{"formula": "Ta7Mo", "sg": "I4/mmm, No. 139", "case": "(001)-plane biaxial strain: +1.5%, cell clamped out of plane", "xc": "EAM (force field)", "energy relative to the unstrained structure [meV per atom]": 10.36, "average in-plane stress (tensile positive) [GPa]": 6.101}
{"formula": "LuCuAl4Ge2", "sg": "R-3m, No. 166", "xc": "PET-OMat-S (machine-learned potential)", "atomic volume [A^3/atom]": 18.7}
{"formula": "CdHg3S4", "sg": "P-43m, No. 215", "case": "in the MgHg3S4 lattice", "xc": "HISS", "effective mass of electrons [m_e]": 0.11}
{"formula": "Sc6GaAl", "sg": "P-6m2", "xc": "MACE-MPA-0 (machine-learned potential)", "min. optical phonon freq. at Γ (imag. as negative) [cm-1]": 89.12}
{"formula": "AuNi2InSn4", "sg": "P-3m1, No. 164", "case": "(11-20)-plane biaxial strain: +1%, cell clamped out of plane", "xc": "r2SCAN meta-GGA", "electronic DOS in a window of about ±0.2 eV centered on the Fermi energy [states/eV per atom]": 0.409, "energy relative to the unstrained structure [meV per atom]": 2.527, "average in-plane stress (tensile positive) [GPa]": 1.883}
{"formula": "CrIr4", "sg": "I4/m, No. 87", "xc": "r2SCAN meta-GGA", "electronic DOS in a window of about ±0.2 eV centered on the Fermi energy [states/eV per atom]": 0.893}
{"formula": "CuAlTe2", "sg": "I-42d", "case": "+0.8% uniaxial strain along [100]", "xc": "HSE06 hybrid DFT", "atomic volume [A^3/atom]": 27.7}
{"formula": "WSI4", "sg": "P-1, No. 2", "xc": "r²SCAN+D3(BJ)", "computed VBM–CBM gap [eV]": 0.74}
{"formula": "Ti5Ru3", "sg": "Im-3m, No. 229", "xc": "HSE06 hybrid DFT", "bulk modulus K [GPa]": 203}
{"formula": "Na2LiAsSe4", "sg": "I-4, No. 82", "xc": "WC", "hole effective mass (harmonic mean over directions) [m_e]": 0.889}
{"formula": "C10H8BrN3O2", "sg": "P21/m, No. 11", "xc": "HSE06+D3(BJ)", "computed smallest valence-to-conduction band gap at the same k-point [eV]": 3.339, "hole effective mass (harmonic mean over directions) [m_e]": 4.362}
{"formula": "Cu4Sb4Se3STe4", "sg": "Pm, No. 6", "case": "-1% equibiaxial strain in (001)", "xc": "rev-vdW-DF2", "computed smallest valence-to-conduction band gap at the same k-point [eV]": 0.319}
{"formula": "CuIn5S4Se4", "sg": "P-42m", "xc": "SevenNet-0 (machine-learned potential)", "ΔH_f [eV per atom]": -0.52}
{"formula": "Zr5MnSb3", "sg": "P63/mcm, No. 193", "case": "NM calculation", "xc": "MS-B86bl", "remark": "doubtful: it includes the strain energy of another functional's geometry", "energy difference ΔE with respect to the ferromagnetically initialised state [meV per Mn atom]": 168.0}
{"formula": "NaSbTe2", "sg": "C2/c", "xc": "MACE-MPA-0 (machine-learned potential)", "atomic volume [A^3/atom]": 34.3}
{"formula": "Ba2SiTeSe3", "sg": "P21/m, No. 11", "xc": "HSE06 hybrid DFT", "computed VBM–CBM gap [eV]": 2.70}
{"formula": "YNiCu", "sg": "Pmma, No. 51", "xc": "MACE-MPA-0 (machine-learned potential)", "ΔH_f [eV per atom]": -0.32}
{"formula": "ZrGa12", "sg": "Fm-3m, No. 225", "xc": "HSE06 hybrid DFT", "atomic volume [A^3/atom]": 22.4}
{"formula": "Mg2HfGeO6", "sg": "R3, No. 146", "case": "+3.6% strain along [0001], no Poisson relaxation", "xc": "WC", "computed smallest valence-to-conduction band gap at the same k-point [eV]": 3.824}
{"formula": "Co5Cu", "sg": "P-6m2, No. 187", "xc": "DFT (PBEsol)", "atomic volume [A^3/atom]": 10.5}
{"formula": "Rh2HgGa", "sg": "P42/mmc, No. 131", "xc": "DFT (PBEsol)", "atomic volume [A^3/atom]": 15.0}
{"formula": "LaRhP", "sg": "I41md, No. 109", "lab value": "band gap = 0 eV (a metal, no gap)", "xc": "r2SCAN meta-GGA", "computed VBM–CBM gap [eV]": 0.00}
{"formula": "Ga3BAs4", "sg": "Cm, No. 8", "xc": "SevenNet-l3i5+D3(BJ) (machine-learned potential)", "bulk modulus K [GPa]": 55}
{"formula": "TiPd3", "sg": "Pmmn, No. 59", "lab value": "TiPd3 (Pm-3m): volume = 13.94 Å³/atom (diffraction)", "xc": "EAM (force field)", "atomic volume [A^3/atom]": 15.8}